Simulation summary

| Crystal | Symmetry | System | experimental value | Functional | Remark | Result |
|---|---|---|---|---|---|---|
| AlBNSb | Pmm2 | - | - | PBE+D3(BJ) | - | E_form -0.03 eV atom⁻¹ |
| HfV2O7 | Pa-3 | +1.6% biaxial strain in the (111) plane | - | HSE06 hybrid DFT | - | calculated VBM–CBM gap 4.00 eV |
| GaInS2 | - | atomically thin sheet | - | r2SCAN meta-GGA | doubtful | valence band maximum below the vacuum level 6.77 eV |
| Cd3MnAs2I2 | P3m1 | - | - | DFT (PBE) | - | total magnetic moment per atom 0.62 μB/atom |
| tetragonal SiZr2NbO8 | #115 | - | - | MACE-MPA-0 (machine-learned potential) | - | E_form -2.83 eV atom⁻¹ |
| rock salt YN | - | - | volume 14.65 Å³/atom (diffraction) | r2SCAN meta-GGA | - | cell volume per atom 14.7 Å3/atom |
| ZrTa3Si4 | Pmm2 | - | - | PET-OMAD-S (machine-learned potential) | - | B0 164 GPa |
| tetragonal CrHfSr2O6 | #123 | - | - | DFT (PBEsol) | - | electronic DOS in a window of about ±0.2 eV centered on the Fermi energy 0.381 states/eV per atom; spin polarization P close to the Fermi level 99.98 %; max. atomic spin moment ms 1.844 μ_B |
| NiCu2Zn | P4/mmm | -1.6% biaxial strain in the (001) plane | unstrained NiCu2Zn (P4/mmm): volume 12.01 Å³/atom (diffraction) | DFT (PBEsol) | - | cell volume per atom 11.3 Å3/atom |
| trigonal ZnSiN2 | #156 | biaxially strained by +1.2% in the (0001) plane | - | PET-OMat-S (machine-learned potential) | - | lowest zone-centre optic mode frequency (negative when imaginary) 182.0 cm^-1 |
| β-Li2SO4 | P21/c | -3% uniaxial strain along [010], other dimensions held | - | DFT (PBE) | - | mean nearest-neighbor separation 1.613 Å; shortest O nearest-neighbour distance 1.487 Å; longest O–X distance (X = first-shell neighbor) 1.492 Å |
| orthorhombic WCrN2 | #25 | -2% strain applied along the [010] axis | - | DFT (PBEsol) | - | length of lattice vector a 2.750 Å; unit-cell parameter b 2.718 Å; unit cell dimension c 4.788 Å; density 12.24 g/cc; mean nearest-neighbor separation 2.086 Å; shortest N nearest-neighbour distance 2.061 Å |